DFT results

[r2SCAN] NiGeSi2P4 [I-42m]: calculated minimum direct band gap = 0.60 eV
[r2SCAN+rVV10] orthorhombic CaHSeI [#31]: average volume per atom = 28 Å³ per atom
[r2SCAN] monoclinic KCuAu₂S₂ [#11]: r2SCAN electronic dielectric constant = 5.80
[HSE06] tetragonal Li₂GaAlTe₄ [#82]: calculated VBM–CBM gap = 2.5 eV
[r2SCAN+D4] Li2(NH3)CN2 [P1]: ρ_calc = 1.23 g cm⁻³
[r2SCAN] rhombohedral Ni₅Be₃Si₄ [#166]: net spin moment = 0.0 μB/atom
[r2SCAN] Ni2NbAl [Fm-3m]: maximum zone-center phonon frequency without the nonanalytic correction = 307 cm-1, frequency of the lowest-lying optical mode = 117 cm-1, root-mean-square vibrational frequency = 191 cm-1
[r2SCAN] 1T-RhTe₂ [#164]: ω_log (r2SCAN) = 8.6 meV, λL (clean limit, r2SCAN) = 54 nm, intrinsic coherence length ξ0 from r²SCAN = 112 nm, r2SCAN superconducting gap anisotropy on the Fermi surface = 39 %, r2SCAN-calculated λ × mean-squared phonon energy = 133 meV²
[r2SCAN] monoclinic Ca(ClO₂)₂ [#12]: average volume per atom = 15 Å³ per atom [experiment: Ca(ClO2)2 (Ccce): volume 14.84 Å³/atom (293 K, diffraction)]
[r2SCAN+rVV10] orthorhombic H₃PO₂ [#36]: polar well depth = 3.9 meV/atom, barrier height ΔE for switching the polarization from +P to −P = 3.9 meV/atom
[r2SCAN with independent particles and HSE06's gap, at 589 nm] hexagonal MgBeSi₂C₃ [#194], gap: HSE06, wavelength: 589, thickness: 500: refractive index at 589 nm (for photon energies below the direct gap) = 2.73, birefringence Δn at 589 nm for a photon energy below the direct gap = 0.416
[the Bethe-Salpeter equation (on r2SCAN's bands)] (C4H5O2N3)(NH3) [P1]: BSE binding energy of the lowest singlet exciton = 1.644 eV, energy of the first bright exciton relative to the lowest singlet exciton = 0.000 meV, total oscillator strength f_tot of the first bright exciton = 1.00 per nm³, oscillator strength of the first bright exciton along its strongest polarization direction = 3.0 per nm³, exchange splitting between the lowest singlet and triplet excitons = 1547.3 meV
[r2SCAN] hexagonal LaCd₂ [#191]: net spin moment = 0.0 μB/atom
[TASK] irarsite (IrAsS) [#198]: calculated direct–fundamental bandgap difference (TASK) = 0.45 eV
[r2SCAN+rVV10] monoclinic Pb₂BrCl₃ [#11]: ρ_calc = 6.27 g cm⁻³, E_hull (compound itself excluded from the hull) = 2 meV/atom, cohesive energy Ec = 3.31 eV atom⁻¹
[r2SCAN+rVV10] monoclinic KNa₇Be₄I₁₆ [#6]: net spin moment = 0.0 μB/atom
[PBE with spin-orbit coupling, by independent particles and with the shift to HSE06's gap, at long wavelengths] TlAcTe2 [R-3m], gap: HSE06, wavelength: 589, thickness: 500: static refractive index (independent-particle approximation with spin-orbit coupling) = 2.97, Δn(ω→0) (IPA+SOC) = 0.037
[r2SCAN] orthorhombic TiRuH₃ [#63]: heat of formation = -0.3 eV atom⁻¹
[the Bethe-Salpeter equation (on r2SCAN's bands, from G0W0's gap)] LiAlAs2O7 [C2], gap: G0W0: calculated optical gap (first bright exciton, based on the G₀W₀ band gap) = 6.19 eV
[anisotropic Eliashberg theory in PBEsol] cubic NaInPb₆ [#225]: critical temperature within the anisotropic Migdal–Eliashberg formalism = 3.1 K
[r2SCAN] delta-LiAlO₂ (remark: without LO-TO splitting): highest Γ-point phonon frequency = 652 cm-1
[isotropic Eliashberg theory in r2SCAN] orthorhombic Zr₂Ga₃ [#43]: superconducting Tc within the isotropic approximation to Eliashberg theory = 0.1 K
[r2SCAN] trigonal Ni₂ZnGe₂ [#164]: net spin moment = 0.0 μB/atom
[r2SCAN+rVV10] CsGeClF2 [P21/m]: average volume per atom = 25 Å³ per atom
[r2SCAN] rhombohedral Pd₇Be [#146] (remark: the magnetic order is undecided): net spin moment = 0.1 μB/atom
[r2SCAN] Ba3BeO3Te [P63/mmc]: heat of formation = -2.7 eV atom⁻¹
[r2SCAN] ZrTiO4 [Pnc2]: r2SCAN electronic dielectric constant = 5.44
[PBE] rhombohedral Rb₃InN₂ [#166]: heat of formation = 0.3 eV atom⁻¹
[r2SCAN] Pa3Ir3Sb4 [I-43d]: average volume per atom = 22 Å³ per atom
[HSE06] Hg3TiTcO3F7 [Pc]: calculated VBM–CBM gap = 2.2 eV
[r2SCAN+rVV10] hexagonal HfBe₂ [#194]: net spin moment = 0.0 μB/atom
[r2SCAN] PbTiSe2 [R-3m]: ρ_calc = 6.80 g cm⁻³, E_hull (compound itself excluded from the hull) = 25 meV/atom, cohesive energy Ec = 4.14 eV atom⁻¹, DOS at EF = 0.44 per eV per atom